Simulation summary

We ran GGA-PBEsol on orthorhombic Ta₂CSi (space group Pmn2₁, #31) and found that its N(E) within ~0.2 eV of EF is 0.320 states/eV per atom, its shear modulus (VRH average) is 104.8 GPa, its VRH Young's modulus is 268.4 GPa, its ν (Hill average) is 0.281, its longitudinal sound velocity vl (polycrystalline) is 5.341 km/s and its S-wave velocity of the polycrystalline material is 2.949 km/s.
We ran HSE12s on hexagonal Cu₅Al (space group P-62m, #189) and found that its N(E) within ~0.2 eV of EF is 0.213 states/eV per atom.
We ran AK13 on tetragonal Cu₂CaSiS₄ (space group I-42m, #121) and found that its mean electronic dielectric constant ε∞ is 5.470 and its long-wavelength index of refraction (isotropic average) is 2.339.
When VCrRu2 (space group P4/mmm) is calculated with WC (remark: doubtful: it includes the strain energy of another functional's geometry), the energy relative to the composition-weighted average of VRu and CrRu in their Pm-3m forms is -26.08 meV per atom.
We ran GGA-PBEsol on monoclinic Na₂Li₂Zn₂Se₃S (space group Cm, #8) and found that its V/N is 19.9 Å³/atom.
We ran HSE06+BSE on monoclinic ScAlCl₆ (space group C2, #5) (in the YAlCl₆ lattice) and found that its electron–hole binding energy of the lowest direct excitonic state is 1.538 eV, its lowest bright exciton energy is 3.780 eV and its 589 nm refractive index with excitonic contributions included is 1.941.
We ran r²SCAN on rhombohedral Zr₂InN (space group R3m, #160) and found that its N(E) within ~0.2 eV of EF is 0.424 states/eV per atom and its average band velocity magnitude at EF is 4.198 10⁵ m/s.
We ran PET-OMat-S (machine-learned potential) on orthorhombic GaAlB₂Sb₄ (space group Pmm2, #25) (+1% biaxial strain parallel to (001)) (remark: without LO-TO splitting) and found that its highest-frequency Γ mode without LO–TO splitting is 494 cm-1.
We ran SevenNet-l3i5 (machine-learned potential) on tetragonal MgMo₂Au₃ (space group P4/mmm, #123) and found that its B0 is 148 GPa.
When hexagonal CrCo₂ (space group P6₃/mmc, #194) is calculated with SG4 (remark: without LO-TO splitting), the highest-frequency Γ mode without LO–TO splitting is 344 cm-1.
We ran r²SCAN on trigonal CaMg₂P₂ (space group P-3m1, #164) (ε_[0001] = -1.2%, uniaxial) and found that its strain energy is 0.975 meV per atom and its uniaxial stress (tension positive) is -1.181 GPa.
When Zr4RhIn (space group P4/mmm) is calculated with GGA-PBEsol, the elastic stiffness constant C33 is 131.0 GPa, the elastic stiffness constant C44 is 67.54 GPa, the ν (Hill average) is 0.343, the longitudinal sound velocity vl (polycrystalline) is 4.748 km/s, the S-wave velocity of the polycrystalline material is 2.322 km/s and the ΘD (elastic) is 283.9 K.
When monoclinic In₃AlN₃Sb (space group Cm, #8) is calculated with PET-MAD-S 1.6 (machine-learned potential), the min. optical phonon freq. at Γ (imag. as negative) is 77.14 cm-1.
We ran HSE06 on tetragonal Ga₂Se₂Te (space group I4₁md, #109) (-1.5% biaxial strain parallel to (110)) and found that its calculated direct gap Eg,dir is 2.602 eV, its strain energy is 1.795 meV per atom and its average of the two in-plane principal stresses (tension taken as positive) is -0.662 GPa.
We ran MACE-MPA-0 (machine-learned potential) on rhombohedral Ca₂Pd₃Au (space group R-3m, #166) (remark: without LO-TO splitting) and found that its highest-frequency Γ mode without LO–TO splitting is 213 cm-1.
We ran GGA-PBEsol on Rh3AgGa2 (space group P2/m) (remark: doubtful: it relaxed to a cell whose proportions differ from the given one's by over 8%) and found that its V/N is 14.0 Å³/atom.
We ran GGA-PBEsol on chalcopyrite MgSiSb₂ and found that its highest Γ-point phonon frequency of the simulation cell is 335.6 cm-1.
When rock-salt zinc(II) oxide (space group Fm-3m, #225) (ε_[001] = -1%, uniaxial) is calculated with AM05 (remark: without LO-TO splitting), the highest-frequency Γ mode without LO–TO splitting is 302 cm-1. When unstrained ZnO (P63mc) is measured, the highest zone-centre phonon is 551.7 cm⁻¹ (single crystal, 10 K, inelastic neutron scattering).
When tetragonal ZnGa₃ (space group I4/mmm, #139) is calculated with OFR2, the N(E) within ~0.2 eV of EF is 0.357 states/eV per atom and the average band velocity magnitude at EF is 14.65 10⁵ m/s.
When tetragonal Zr₃C₂N (space group I4/mmm, #139) is calculated with GGA-PBEsol, the N(E) within ~0.2 eV of EF is 0.228 states/eV per atom, the shear modulus (VRH average) is 183.1 GPa, the VRH Young's modulus is 441.0 GPa, the elastic stiffness constant C11 is 482.5 GPa, the elastic stiffness constant C12 is 153.5 GPa and the elastic stiffness constant C13 is 108.8 GPa.
When monoclinic In₂Ti₂O₇ (space group C2/m, #12) (under biaxial strain of -3% in the (001) plane, other dimensions fixed) is calculated with optB88-vdW, the calculated bandgap is 3.20 eV.
When tetragonal Sr₂Ir₂GaSi (space group P4mm, #99) (in the Sr₂Ir₂GaGe lattice) is calculated with HSE06, the N(E) within ~0.2 eV of EF is 0.393 states/eV per atom.
When tetragonal Hf₂ZrIn (space group P4/mmm, #123) is calculated with optB88-vdW (remark: without LO-TO splitting), the highest-frequency Γ mode without LO–TO splitting is 169 cm-1.
When monoclinic Li₂ZnIn₂Se₄S (space group Cm, #8) is calculated with r²SCAN, the S-wave velocity of the polycrystalline material is 2.031 km/s and the ΘD (elastic) is 231.9 K.
When MgYAu2Cd2 (space group P-3m1) is calculated with HSE12s, the calculated bandgap is 0.00 eV.
We ran GGA-PBEsol on tetragonal Cs₂BiOF₅ (space group I4mm, #107) and found that its elastic stiffness constant C33 is 15.60 GPa, its elastic stiffness constant C44 is 4.44 GPa, its ν (Hill average) is 0.324, its longitudinal sound velocity vl (polycrystalline) is 1.911 km/s, its S-wave velocity of the polycrystalline material is 0.976 km/s and its ΘD (elastic) is 115.2 K.
When trigonal WV₃S₆Te₂ (space group P3m1, #156) is calculated with PBEsol+SOC, the magnetization M is 0.20 μB per atom.
We ran GGA-PBEsol on orthorhombic Sr₂IrPtGe₆ (space group Amm2, #38) and found that its longitudinal sound velocity vl (polycrystalline) is 4.307 km/s, its S-wave velocity of the polycrystalline material is 2.334 km/s and its ΘD (elastic) is 285.4 K.
We ran HSE06 on orthorhombic copper(I) chromite (space group Cmcm, #63) (3 GPa) and found that its magnetization M is 0.00 μB per atom.
When rhombohedral Ca₂LaNbO₆ (space group R3, #146) is calculated with WC, the calculated direct gap Eg,dir is 3.852 eV.
We ran r²SCAN on orthorhombic ordered Zr₀.₅Ti₁.₅N (space group Imma, #74) and found that its V/N is 13.3 Å³/atom.
When CdMg2Zn2STe4 (space group Cm) is calculated with SG4, the electron band mass is 0.13 mₑ.